MgCd3STe3 (R3m) by DFT (PBEsol) -> effective mass of electrons 0.09 mₑ
ordered PtS$_{1.5}$Te$_{0.5}$ (P$\bar{1}$, no. 2) by OFR2 -> V/N 21.3 Å^3/atom
LaZn$_2$GaAl (Imm2, no. 44), biaxially strained by +0.5% in the (001) plane by DFT (PBEsol) -> electronic density of states near the Fermi level (within about 0.2 eV) 0.295 states/eV per atom, E(ε) − E(0) 0.242 meV/atom, ⟨σ$_∥$⟩ (tension positive) 0.545 GPa
CaFe2Si2 (I4/mmm), -3% uniaxial strain along [001] by SOGGA11 -> electronic density of states near the Fermi level (within about 0.2 eV) 0.919 states/eV per atom, maximum site-projected spin moment 0.000 μ_B, E(ε) − E(0) 1.698 meV/atom, uniaxial stress (+ tensile, − compressive) -1.783 GPa
alpha-KrF$_2$ (I4/mmm, no. 139), at a pressure of 2 GPa by r2SCAN+D3(BJ) -> effective mass of electrons 0.97 mₑ
Sr$_6$In$_2$O (Fm$\bar{3}$m, no. 225) by MACE-MPA-0 (machine-learned potential) -> E$_{form}$ -0.81 eV per atom
PbZrO$_3$ (R$\bar{3}$c, no. 167) by r2SCAN meta-GGA -> optical absorption threshold at 10 per micron 3.680 eV, 589 nm reflectivity 19.25 %, refractive index at 589 nm 2.563, extinction coefficient at 589 nm 0.000, refractive index at 193 nm 2.463, extinction coefficient at 193 nm 1.814; vs expt.: PbZrO3 (Pbam): refractive index = 2.2 (at 589 nm, greatest principal value)
FeCoO4 (Imm2) by r2SCAN meta-GGA -> electronic density of states near the Fermi level (within about 0.4 eV) 0.335 states/eV per atom, near-E$_F$ spin polarization -53.11 %, maximum site-projected spin moment 1.707 μ_B
Fe2Co2Sn (R-3m) by DFT-LDA (remark: without LO-TO splitting) -> ω$_{max}$(Γ) 267 cm-1
SnGe4SeTe4 (I4/mmm) by DFT-LDA (remark: doubtful: it includes the strain energy of another functional's geometry) -> E$_{form}$ -0.16 eV per atom
CrRu$_2$Pt$_6$ (C2/m, no. 12) by MACE-MPA-0 (machine-learned potential) (remark: not the ground state; without LO-TO splitting) -> ω$_{max}$(Γ) 222 cm-1
NbMoAs$_4$ (P2/m, no. 10), [010]–[001] shear strain: +2.25% by OFR2 -> calculated band gap 0.00 eV
C$_{10}$H$_6$Br$_2$AgCl$_4$N$_2$ (P$\bar{1}$, no. 2), at a pressure of 1 GPa by rVV10 -> calculated band gap 0.00 eV
CoNi$_2$Al$_3$ (P$\bar{3}$m1, no. 164) by r2SCAN+rVV10 -> calculated band gap 0.00 eV
Zr3NbN (Pm-3m) by HSE06 hybrid DFT -> electronic density of states near the Fermi level (within about 0.2 eV) 0.451 states/eV per atom
SmAuO$_3$ (Pm$\bar{3}$m, no. 221) by TM -> net spin moment 1.09 μ_B/atom
Ge3Si4 (R-3m) by HSE06 hybrid DFT -> calculated band gap 0.00 eV
Na$_2$TeF$_6$ (P$\bar{3}$1c, no. 163) by r2SCAN meta-GGA -> optical transition energy (median) 8.501 eV, relative energy E$_{rel}$ (reference: P312 ordering) -1.555 meV/atom
Hf$_5$Ge$_3$ (P6$_3$/mcm, no. 193), biaxially strained by -1.5% in the (0001) plane by DFT (PBEsol) -> V/N 18.1 Å^3/atom
YSi2 (C2/c), on the lattice of NpSi2 by DFT-LDA -> electronic density of states near the Fermi level (within about 0.4 eV) 0.438 states/eV per atom
Sc$_3$In$_5$ (Cmmm, no. 65) by MACE-MPA-0 (machine-learned potential) -> lowest q = 0 optical phonon frequency ν$_{opt}$ (minus sign if imaginary) 44.37 cm-1
Te2SeSO8 (Cm), +1% uniaxial strain along [010], other dimensions held by r2SCAN meta-GGA -> effective mass of electrons 0.54 mₑ
CoPtNi$_6$Si$_8$ (Pm, no. 6) by PET-OMat-S (machine-learned potential) -> Hill-averaged shear modulus G$_H$ 64.82 GPa, E$_{VRH}$ 172.6 GPa, ν$_H$ 0.331, polycrystalline longitudinal sound velocity 6.101 km/s, transverse wave speed c$_T$ in a polycrystalline solid 3.065 km/s, elastic Debye temperature θ$_D$ 441.0 K
C$_{26}$H$_{10}$F$_2$N$_4$S$_2$ (P$\bar{1}$, no. 2), at a pressure of 3 GPa by rVV10 (remark: doubtful: the cell isn't fully relaxed) -> V/N 9.7 Å^3/atom; vs expt.: C26H10F2N4S2 (P-1) at ambient pressure: volume = 11.63 Å³/atom (298 K, diffraction)
ordered Sc$_{0.6}$In$_{0.2}$Al$_{0.2}$N (R3m, no. 160), at a pressure of 2 GPa by DFT (PBEsol) -> hole eff. mass (directional harmonic avg.) 0.630 mₑ
HfTaW$_6$S$_{12}$Se$_4$ (Imm2, no. 44), at a pressure of 2 GPa by r2SCAN+D3(BJ) -> V/N 18.4 Å^3/atom
Ni$_2$CoCuIn$_2$ (P3m1, no. 156), biaxially strained by +1.5% in the (0001) plane by r2SCAN meta-GGA -> electronic density of states near the Fermi level (within about 0.2 eV) 0.451 states/eV per atom, near-E$_F$ spin polarization -10.53 %, maximum site-projected spin moment 1.496 μ_B
CSi$_4$ (Imm2, no. 44), +4.5% equibiaxial strain in (001), other strain components zero by r2SCAN meta-GGA -> E(ε) − E(0) 52.88 meV/atom, ⟨σ$_∥$⟩ (tension positive) 11.05 GPa
beta-Mn-type Mo$_3$Al$_2$C by r2SCAN meta-GGA -> a 6.857 Å, ρ 7.290 g/cm³, mean nearest-neighbor separation 2.285 Å, shortest Al nearest-neighbour distance 2.552 Å; vs expt.: a = 6.865 Å (β-Mn type, cubic, nominal composition)
PdAu (R$\bar{3}$m, no. 166), +3% equibiaxial strain in (11$\bar{2}$0), other strain components zero by DFT (PBEsol) -> electronic density of states near the Fermi level (within about 0.2 eV) 0.714 states/eV per atom, avg. Fermi velocity v$_F$ 4.822 10⁵ m/s, E(ε) − E(0) 33.79 meV/atom, ⟨σ$_∥$⟩ (tension positive) 10.48 GPa
ZrW$_3$O$_8$ (Cm, no. 8), lattice parameters set to ZrTi$_3$O$_8$ values by r2SCAN meta-GGA -> mean nearest-neighbor separation 1.897 Å, avg. 1NN shell distance (W site) 2.028 Å
C$_{28}$H$_{16}$S$_2$ (P2$_1$/c, no. 14) by optB88-vdW -> calculated band gap 1.82 eV